DFT results

GW (G0W0 from PBE) predicts that stishovite (SiO2) (space group P4_2/mnm, no. 136) (+2.4% axial strain in the [110] direction) has a theoretical Eg^dir of 7.536 eV. Measurements on unstrained SiO2 (P42/mnm) find an optical gap of 8.75 eV (single crystal, 290 K, optical absorption threshold). PBE predicts that ordered GaTe0.5S0.5 (space group Ima2, no. 46) ((001) biaxial strain, ε = +0.75%) has an E_strained − E_unstrained of 0.379 meV/atom and a mean in-plane normal stress in the tension-positive convention of 0.324 GPa. PBEsol predicts that the cesium lithium bismuth bromide Cs2LiBiBr6 (space group P4/mmm, no. 123) has a density of 4.454 g cm⁻³, a mean nearest-neighbour (NN) spacing of 2.957 Å, a cell length a of 5.607 Å, a c lattice constant of 11.40 Å and an avg. NN distance at the Bi site (6 neighbors) of 2.800 Å. PBE+D3(BJ) predicts that GaVO2Se2 (space group P-6m2, no. 187) has a spin polarization near EF of -45.52 % and a maximum spin magnetic moment on a single atom of 0.415 μB. LDA gives Sn2SiGe3 (space group P3m1, no. 156) ((0001) biaxial strain, ε = +1%) a DOS near EF (about ±0.2 eV) of 0.035 states/eV per atom, an E_strained − E_unstrained of 2.244 meV/atom and a mean in-plane normal stress in the tension-positive convention of 1.421 GPa. GW (G0W0 from PBE) predicts that 3R-MoSSe has a theoretical energy band gap of 1.0 eV. When MoSSe (P3m1) is measured, the optical gap is 1.78 eV (film, 1 layer, 0 K, photoluminescence of the neutral exciton). PBEsol gives a sheet of CrAsSe4 a magnetization M of 0.3 μ_B/atom. r2SCAN+rVV10 gives In4C2Ge (space group R3m) a DOS near EF (about ±0.2 eV) of 0.231 states/eV per atom. SevenNet-0+D3(BJ) (machine-learned potential) predicts that NaNbS3 (space group R3c) has an elastic modulus C11 of 67.97 GPa, an elastic modulus C12 of 47.29 GPa, an elastic modulus C13 of 38.04 GPa, an elastic modulus C33 of 62.84 GPa and an elastic modulus C44 of -8.36 GPa. PBEsol gives HfTaCN (space group P3m1, no. 156) (P3m1 atomic arrangement with 25% mixed pairs) a mean atomic volume of 12 Å³ per atom. PET-OMat-S (machine-learned potential) gives ordered Cd0.5Zn0.5O (space group R3m, no. 160) (+3% axial strain in the [0001] direction) a mean atomic volume of 15 Å³ per atom. PBEsol predicts that rutile VO2 (-1% axial strain in the [100] direction) has a theoretical energy band gap of 0.0 eV. Experiment gives unstrained VO2 (monoclinic M1, P21/c) an optical gap of 0.6 eV. LDA gives Ti2Zn3Sb4 (space group P-43m) (at 1 GPa) a mean atomic volume of 25 Å³ per atom. PET-OMAD-S (machine-learned potential) predicts that a sheet of MoSe2 (remark: without LO-TO splitting) has a highest phonon wavenumber at q = 0 (without LO–TO splitting) of 357 cm⁻¹. LDA gives Tl3AsSe2S (space group Cm, no. 8) (-0.8% axial strain in the [001] direction) a mean atomic volume of 26 Å³ per atom. PBEsol gives Ba2LaNbO6 (space group C2/m) a Voigt–Reuss–Hill shear modulus of 41.54 GPa, a Hill-averaged Young's modulus of 112.6 GPa, a Voigt-Reuss-Hill Poisson ratio ν_VRH of 0.356, a vL (polycrystal) of 5.437 km/s and a polycrystalline shear wave velocity of 2.572 km/s.